First-principles data

* HfPtSi (space group F-43m), at 16 GPa: LDA volume 16.8 Å³/atom [lab value: HfPtSi (Pnma) at ambient pressure: volume = 15.91 Å³/atom (diffraction)]
* B1 YN, uniaxially strained by -0.8% along [110]: PET-OMat-S+D3(BJ) (machine-learned potential) volume 14.3 Å³/atom [lab value: unstrained YN (Fm-3m): volume = 14.50 Å³/atom (diffraction)]
* TaNb₂C₃ (space group Immm, #71): PBEsol volume 11.0 Å³/atom
* Cd₂ZnTe₃ (space group I4̄m2, #119), under 2 GPa pressure: SevenNet-0+D3(BJ) (machine-learned potential) volume 31.0 Å³/atom
* In₄O₄SeS (space group P6̄m2, #187), (0001)-plane biaxial strain: +1%: LDA volume 15.0 Å³/atom
* NbRhCoAg (space group Pmmm, #47), (001)-plane biaxial strain: +2%: PET-MAD-S 1.6 (machine-learned potential) volume 14.6 Å³/atom
* ZnSnO₂ (space group P4/nmm, #129): revPBE+D3 volume 14.7 Å³/atom
* Mg₇HgSe₆Te₂ (space group Amm2, #38): PBEsol volume 28.1 Å³/atom
* Cd₂AsF (space group R3m, #160), under 2 GPa pressure: LDA (remark: doubtful: it relaxed to a cell whose proportions differ from the given one's by over 8%) volume 16.4 Å³/atom
* Ag₉In₂Bi (space group P2/m, #10): MACE-MPA-0 (machine-learned potential) (remark: doubtful) volume 19.8 Å³/atom
* YCu₃S₃ (space group R3̄, #148): SevenNet-0 (machine-learned potential) volume 17.6 Å³/atom
* KLuS2 (space group R-3m), at 1 GPa: PBEsol volume 23.6 Å³/atom [lab value: KLuS2 (R-3m) at ambient pressure: volume = 24.61 Å³/atom (301 K, diffraction)]
* GaAlB₂N₄ (space group P3m1, #156), (0001)-plane biaxial strain: -0.75%: PBEsol volume 8.3 Å³/atom
* Hf₂Ti₅N₇ (space group C2/m, #12), C2/m configuration, 52% heteroatomic pairs: PET-OMat-S (machine-learned potential) volume 10.3 Å³/atom
* CuAl (space group P4/mmm, #123): PBE+rVV10L volume 13.4 Å³/atom [lab value: CuAl (C2/m): volume = 14.03 Å³/atom (diffraction)]
* bcc Fe (space group Im-3m): PBE volume 11.5 Å³/atom [lab value: volume = 11.78 Å³/atom (diffraction)]
* 24R-SiC, (0001)-plane biaxial strain: +0.75%: MACE-MPA-0 (machine-learned potential) volume 10.7 Å³/atom [lab value: unstrained SiC (24-layer polytype, R3m): volume = 10.37 Å³/atom (diffraction)]
* InAlGa₂O₆ (space group R3, #146): AM05 volume 10.2 Å³/atom
* MoGe2 (space group Pnma), -1.5% biaxial strain in the (001) plane: SevenNet-0 (machine-learned potential) volume 15.9 Å³/atom [lab value: unstrained MoGe2 (Pnma): volume = 15.65 Å³/atom (diffraction)]
* YbSi (space group Cmcm): PBE volume 23.3 Å³/atom
* Nb₃AsP₂ (space group C2, #5), (001)-plane biaxial strain: -1.6%: PET-OMAD-S (machine-learned potential) volume 15.7 Å³/atom
* AlGaAs₂ (space group P4̄m2, #115): GFN1-xTB (tight binding) volume 22.8 Å³/atom
* ZnGaAlSe4 (space group I-4), at 2 GPa: r2SCAN volume 23.2 Å³/atom
* Ge₂N₂O (space group Imm2, #44): r2SCAN volume 14.0 Å³/atom [lab value: Ge2N2O (Cmc21): volume = 13.68 Å³/atom (diffraction)]